Computed values

Formula  Symmetry  System  Functional  Remark  Result  experiment
vacancy-ordered double perovskite cesium hexabromoplatinate  -  -  GGA-PBEsol  -  lattice constant a 10.62 Å; density 5.220 g/cm³; mean distance to the nearest neighbour 2.761 Å; shortest distance between two atoms 2.476 Å  a = 10.67 Å (K2PtCl6 type)
rock-salt titanium nitride  Fm-3m  -  GGA-PBE  -  density of states within about 0.4 eV of the Fermi level 0.420 states/eV per atom  -
Co1 Ni1 Si1 Sn1  P4mm  -  GGA-PBE  -  volume 14.4 Å³ per atom  -
NaBiS2  R-3m  -  PBE+D3  -  volume 24.3 Å³ per atom  -
α-GeTe  R3m  -  optB86b-vdW  doubtful: it includes the strain energy of another functional's geometry  formation energy -0.10 eV per atom  formation enthalpy -33.5 kJ/mol
2H-WSSe  P63mc  -  PBE+rVV10L  -  computed widest gap near the Fermi level 0.802 eV; computed gap between filled and empty levels 0.802 eV  WSSe (P3m1): optical gap 1.89 eV (film, 1 layer, 4 K, reflectance contrast and photoluminescence)
2H-TaS2  P63/mmc  -  MACE-MPA-0 (machine-learned potential)  doubtful: it includes the strain energy of another functional's geometry  formation energy -1.04 eV per atom  formation enthalpy -354 kJ/mol (powder, Kubaschewski's thermochemical tables)
zinc germanium nitride (ZnGeN2)  P21/c  (010) surface plane, d_slab = 6.4 Å  RPBE  doubtful: it includes the strain energy of another functional's geometry  surface energy 1.23 J/m²  -
Ge1 Si5(100) surface  Imm2  film thickness: 3.9 Å, termination: H  GGA-PBE  -  ionization potential 4.97 eV  -
S1 Se1 Sn1  P3m1  two-dimensional crystal, 3-layer stack  PBE+D3(BJ)  -  cleavage energy 0.35 J/m²  -
C11b Ti2Pd  -  -  GGA-PBE  -  volume 16.2 Å³ per atom  volume 16.00 Å³/atom (diffraction)
Al1 Ga1 Sb2  P3m1  -  GGA-PBEsol  -  volume 28.9 Å³ per atom  -
aluminum tantalate (AlTaO4)  C2/m  -  GGA-PBE  -  shortest distance between two atoms 1.812 Å  -
As2 Ba1 Ca2(100) surface  Cmc21  d_slab = 9.3 Å  WC  -  electron affinity 1.97 eV  -
Hf3 O8 W1(100) surface  Cmmm  d_slab = 10.2 Å  GGA-PBE  -  mean distance to the nearest neighbour 1.993 Å; distance between the film's outermost nuclei 9.528 Å; shortest distance between two atoms 1.896 Å  -
I1 Li4 N1  R-3m  neutral missing Li atom (6-fold site), pure-element reservoirs, 24-atom supercell  GGA-PBE  -  formation energy 1.11 eV  -
Co1 Pd1(11-20) surface  R-3m  d_slab = 9.2 Å  GGA-PBEsol  -  density of states within about 0.2 eV of the Fermi level 1.267 states/eV per atom; largest spin moment on one atom 2.060 μB  -
PdPt5Ge3  Amm2  (010) surface, 5.9 Å film  LDA  -  density of states within about 0.2 eV of the Fermi level 0.412 states/eV per atom  -
FeNiGe2  Pmn21  (010) surface, 10.9 Å film  GGA-PBEsol  doubtful  surface energy 2.57 J/m²  -
NiAs-type AlAs  P63/mmc  -  r²SCAN  -  lattice constant a 3.751 Å; lattice constant c 5.934 Å  -
As2 Ga5 Sb3(11-20) surface  R3m  d_slab = 4.3 Å  GGA-PBE  -  surface energy 0.35 J/m²  -
Ge1 N4 Si2  P21/m  -  optB88-vdW  -  computed widest gap near the Fermi level 3.859 eV; computed gap between filled and empty levels 3.859 eV  -
magnesium oxide (MgO)  Fm-3m  (001) surface plane, d_slab = 10.5 Å  LDA  -  electron affinity 1.31 eV  MgO (Fm-3m): electron affinity 1 eV
Sb2 Se2 Te1  R3m  two-dimensional crystal, 3-layer stack  HSE06@PBE  doubtful  ionization potential 4.36 eV  -